First-principles data

[r2SCAN meta-GGA] orthorhombic Pd5Ag2Si3 (space group No. 62): E_form = -0.44 eV per atom
[r2SCAN meta-GGA] tetragonal V7Mn5C4 (space group No. 123): volume = 11.2 Å³ per atom
[r2SCAN meta-GGA] Fe2OsAl (space group Pmmm): E_form = -0.18 eV per atom
[r2SCAN+rVV10] monoclinic Bi2GeSe5 (space group No. 6): net magnetic moment μ = 0.00 μ_B/atom
[r2SCAN meta-GGA] cubic VW (space group No. 221): modulus of rigidity = 60.8 GPa, modulus of elasticity = 169 GPa
[r2SCAN meta-GGA] hexagonal Y4GeN3 (space group No. 194): ρ = 5.78 g/cm3, signed distance to the hull of all other phases (positive above) = 75 meV/atom, cohesive energy per atom = 5.98 eV per atom, DOS at the Fermi level = 0.14 per eV per atom
[r2SCAN meta-GGA] monoclinic Sr3CoNbN4 (space group No. 14): largest atomic magnetic moment = 1.59 μ_B, volume magnetization μ_0M = 0.00 T, min(E_non-FM) − E_FM = -7 meV per magnetic atom
[r2SCAN meta-GGA] monoclinic LiNd2RuO6 (space group No. 14), (100) facet: surface energy γ = 1.17 J/m2
[r2SCAN meta-GGA] FrWCl7 (space group P-1): volume = 30.2 Å³ per atom
[AFQMC on cohesion (against r2SCAN+rVV10)] tetragonal PbO: AFQMC correction to the cohesive energy = 0.05 eV per atom
[r2SCAN meta-GGA] rhombohedral InF3 (space group No. 167): volume = 14.8 Å³ per atom; vs lab value: volume 15.19 Å³/atom (diffraction)
[r2SCAN meta-GGA] rhombohedral Hf2NbFe (space group No. 166): largest atomic magnetic moment = 2.32 μ_B, volume magnetization μ_0M = 0.00 T, Fermi-level spin polarization magnitude = 0.00 %, min(E_non-FM) − E_FM = -30 meV per magnetic atom
[r2SCAN meta-GGA] cubic TiMn7Ni8Sb8 (space group No. 216): E_form = -0.41 eV per atom
[r2SCAN+rVV10] triclinic W3Se5S5 (space group No. 1): computed bandgap energy = 1.57 eV
[r2SCAN meta-GGA] hollandite KRu4O8: E_form = -1.26 eV per atom
[r2SCAN meta-GGA] monoclinic Sr3CaH6F2 (space group No. 6): volume = 14.4 Å³ per atom
[r2SCAN+U] rhombohedral double perovskite Sr2CrOsO6, (01-15) facet (remark: may be polar): surface energy γ = 1.51 J/m2
[r2SCAN+U] WO3 (space group Fd-3m): modulus of rigidity = 111 GPa, modulus of elasticity = 262 GPa
[r2SCAN meta-GGA] rhombohedral ReMnGe2 (space group No. 146): ρ = 10.96 g/cm3, signed distance to the hull of all other phases (positive above) = 61 meV/atom, cohesive energy per atom = 4.65 eV per atom, DOS at the Fermi level = 0.42 per eV per atom
[r2SCAN meta-GGA] Ca10Ni29H34 (space group P4/mmm) (remark: the magnetic order is undecided): largest atomic magnetic moment = 0.84 μ_B, volume magnetization μ_0M = 0.26 T, Fermi-level spin polarization magnitude = 61 %, min(E_non-FM) − E_FM = -4 meV per magnetic atom
[PET-MAD, harmonic, on a structure that the potential relaxed and DFT didn't] orthorhombic BaSnNbN3 (space group No. 33): lowest Γ-point optical phonon frequency from a machine-learned potential (negative if imaginary) = 56 cm^-1, maximum phonon frequency at Γ from a machine-learned interatomic potential (no NAC) = 880 cm^-1, lowest vibrational wavenumber among modes that double the unit cell (machine-learned force field, negative when imaginary) = 31 cm^-1, wavenumber of the largest imaginary mode from a machine-learned force field (written as negative, 0 if absent) = 0 cm^-1, phonon ω_max (MLIP) = 885 cm^-1, average phonon frequency from a machine-learning interatomic potential = 308 cm^-1
[HSE06 hybrid DFT] CsCuFe2Se3S (space group Imm2): computed lowest direct bandgap = 1.62 eV, computed fundamental gap including spin–orbit effects = 1.28 eV
[r2SCAN meta-GGA] NiZn2Al (space group Pmma): volume = 13.0 Å³ per atom
[r2SCAN meta-GGA] orthorhombic Mg5Se3S2 (space group No. 36): volume = 24.8 Å³ per atom
[r2SCAN+rVV10] zinc-blende CoC: volume = 9.4 Å³ per atom
[r2SCAN meta-GGA] orthorhombic Cu3SiO3 (space group No. 51): net magnetic moment μ = 0.00 μ_B/atom
[r2SCAN+rVV10] CrTeI (space group R3m): E_form = -0.54 eV per atom
[r2SCAN meta-GGA] rhombohedral Ti2Fe2CuSb2 (space group No. 160): ρ = 7.70 g/cm3, signed distance to the hull of all other phases (positive above) = 128 meV/atom, cohesive energy per atom = 4.15 eV per atom, DOS at the Fermi level = 0.36 per eV per atom
[r2SCAN+rVV10] chalcopyrite CuInSe2: E_form = -0.54 eV per atom; vs lab value: formation enthalpy -200 kJ/mol
[DFT (PBEsol)] orthorhombic LiFe2Mo3N6 (space group No. 63): bulk modulus = 245 GPa
[r2SCAN+rVV10] AgSbTe3 (space group P-1): E_form = -0.08 eV per atom
[r2SCAN meta-GGA] alpha-Na2PtO3: bulk modulus = 110 GPa